Simulation summary

| compound | symmetry | case | experimental value | functional | remark | volume per atom [Å^3/atom] |
|---|---|---|---|---|---|---|
| La2Rh3Au | R-3m | - | - | PBEsol | - | 18.9 |
| Ga3AlBSb5 | R3m | - | - | PBEsol | - | 26.5 |
| alpha-GeTe | R3m | +0.5% biaxial strain in the (0001) plane | unstrained GeTe (Fm-3m): volume 26.81 Å³/atom (diffraction) | PET-MAD-S 1.6 (machine-learned potential) | - | 27.9 |
| BeTe | F-43m | biaxially strained by +1.2% in the (110) plane | - | vdW-DF3-opt1 | - | 22.7 |
| AgAuN4Te2 | P-1 | under uniaxial strain of +0.75% in the [010] direction | - | rVV10 | - | 26.4 |
| LaCoNiAs2 | I-4m2 | under uniaxial strain of -2% in the [001] direction | - | rMS-RPBEl | doubtful: it relaxed to a cell whose proportions differ from the given one's by over 8% | 17.3 |
| BaCaZnBi2 | Cmc21 | - | - | HISS | - | 33.4 |
| rutile TiO2 | P42/mnm | - | volume 10.39 Å³/atom (diffraction) | HSE06 | - | 10.3 |
| Mg3Sr | Fm-3m | - | - | vdW-DF-cx | - | 27.7 |
| MgCdZnO3 | P-3m1 | -1% uniaxial strain along [0001] | - | r²SCAN-L | - | 10.7 |
| Ti3N2 | R3m | - | - | PBEsol | - | 11.0 |
| Y3B2 | R-3m | - | - | HSE06+D3(BJ) | - | 22.0 |
| ordered AlAs0.4P0.6 | R3m | biaxially strained by -1.5% in the (0001) plane | - | HSE06 | - | 21.0 |
| Cd5Hg3S8 | P3m1 | -2% biaxial strain in the (0001) plane | - | r²SCAN+D3(BJ)-ATM+SOC | - | 24.7 |
| ordered BeZnTe0.5Se1.5 | Pm | biaxially strained by -1% in the (100) plane | - | PET-MAD-S 1.6 (machine-learned potential) | - | 20.9 |
| AgInGeTe4 | I-4 | - | - | PBEsol+D3 | - | 31.8 |
| BaAs3 | C2/m | - | - | PBEsol | - | 26.6 |
| ordered In0.4Al0.6As0.4Sb0.6 | R3m | - | - | PET-OMat-S (machine-learned potential) | - | 29.9 |
| Sr3Mg2As4 | C2/m | - | - | r2SCAN | - | 26.6 |
| ZrCo4Cu | F-43m | - | - | PBEsol | - | 12.2 |
| atokite (Pd3Sn) | - | biaxially strained by +1.2% in the (001) plane | unstrained Pd3Sn (Pm-3m): volume 15.61 Å³/atom (diffraction) | AM05 | - | 15.7 |
| Ge4SiC3 | P3m1 | - | - | OFR2 | - | 14.4 |
| SrCu2O3 | Cmmm | - | - | PBEsol | - | 13.0 |
| hexagonal Na3P | - | - | volume 23.32 Å³/atom (165 K, diffraction) | PBEsol | - | 22.9 |